Mg6Ir2Ag (P-3m1) / SCAN+rVV10 / atomic volume: 16.5 A^3/atom
CuAuBi2Te6 (Cm), +2.4% uniaxial strain along [001] / CHGNet 0.3.0 (machine-learned potential) (remark: doubtful: it relaxed to a cell whose proportions differ from the given one's by over 8%) / atomic volume: 32.8 A^3/atom
Y4Ge3 (I-43d), external pressure of 1.5 GPa / LDA / atomic volume: 22.7 A^3/atom
ordered Si1.5Sn0.5C (P3m1), external pressure of 12 GPa / r2SCAN+SOC / atomic volume: 14.1 A^3/atom
Hg3Zn3Se4Te2 (Cm), -0.8% equibiaxial strain in (100) / HSE / atomic volume: 28.0 A^3/atom
Ti6CO2 (P-31m) / GGA-PBEsol / atomic volume: 12.1 A^3/atom
Ti3Nb2V2N7 (R3m), external pressure of 20 GPa / SevenNet-l3i5 (machine-learned potential) / atomic volume: 9.2 A^3/atom
In8Al2N8BiSb (Pm) / GGA-PBEsol / atomic volume: 17.8 A^3/atom
LaCoSb (I41md) / GGA-PBEsol / atomic volume: 22.9 A^3/atom
Be2ZnCd2SSe4 (Cc), P1 order with 58% unlike pairs / r²SCAN / atomic volume: 21.9 A^3/atom
ordered ZnS0.6Se0.4 (R3m), -2.25% strain applied along the [0001] axis / GGA-PBEsol / atomic volume: 20.2 A^3/atom
Sr2ZrPt3Sb4 (P-4m2) / MACE-MPA-0 (machine-learned potential) / atomic volume: 24.6 A^3/atom
Sc3ZrPt2 (P4/mmm) / MACE-MPA-0 (machine-learned potential) / atomic volume: 19.6 A^3/atom
YSc4Ru5 (P4/mmm) / r²SCAN / atomic volume: 17.0 A^3/atom
C6F4I2 (P21/c) / r2SCAN+D3(BJ)-ATM / atomic volume: 17.7 A^3/atom; vs expt.: volume 17.39 Å³/atom (180 K, diffraction)
Pb5Se5S (C2/m) / GGA-PBEsol / atomic volume: 28.4 A^3/atom
Cr3NbHf2N6 (P3m1), external pressure of 2.5 GPa / SevenNet-0 (machine-learned potential) / atomic volume: 10.1 A^3/atom
YRu (Pm-3m) / AM05 / atomic volume: 18.9 A^3/atom
HfCuSiP (P4/nmm) / MACE-MPA-0 (machine-learned potential) / atomic volume: 15.2 A^3/atom
CuO (P42/mmc), +0.75% equibiaxial strain in (110) / r²SCAN / atomic volume: 10.8 A^3/atom; vs expt.: unstrained CuO (C2/c): volume 10.13 Å³/atom (diffraction)
Cr2NbWN4 (P3m1), +0.8% equibiaxial strain in (0001) / PET-OMat-S (machine-learned potential) / atomic volume: 11.6 A^3/atom
Cu2ZnGeTe4 (Ama2), -0.75% uniaxial strain along [010] / r²SCAN / atomic volume: 27.1 A^3/atom
Ba2PtCu (R3m), -0.75% equibiaxial strain in (0001) / HISS / atomic volume: 37.6 A^3/atom
Cd6S2Se3Te (Cm), +1.6% biaxial strain in the (001) plane / MACE-MPA-0 (machine-learned potential) / atomic volume: 30.3 A^3/atom
C26H18Se2 (P-1), external pressure of 2 GPa / HSE06+D3(BJ) (remark: doubtful: the cell isn't fully relaxed) / atomic volume: 9.2 A^3/atom; vs expt.: C26H18Se2 (P-1) at ambient pressure: volume 11.06 Å³/atom (292 K, diffraction)
C28H24N2O4S4 (P-1), external pressure of 1.5 GPa / PET-MAD-S 1.6+D3(BJ) (machine-learned potential) / atomic volume: 9.3 A^3/atom; vs expt.: C28H24N2O4S4 (P-1) at ambient pressure: volume 10.78 Å³/atom (296 K, diffraction)
hP12-WB2 / MS-PBEl / atomic volume: 9.1 A^3/atom; vs expt.: volume 8.91 Å³/atom (diffraction)
Li2YScTe4 (P-1) / SevenNet-l3i5 (machine-learned potential) / atomic volume: 27.3 A^3/atom
TiNbN2 (P4/mmm), -0.8% equibiaxial strain in (001) / PET-MAD-S 1.6 (machine-learned potential) / atomic volume: 10.1 A^3/atom
ZrAuSb (Pnma) / MS-PBEl / atomic volume: 21.1 A^3/atom
C4H4Cl2 (P-1), at 3 GPa / r2SCAN+D3(BJ) / atomic volume: 10.9 A^3/atom
ZrWMo2S8 (P-6m2) / r2SCAN+D3(BJ) / atomic volume: 18.9 A^3/atom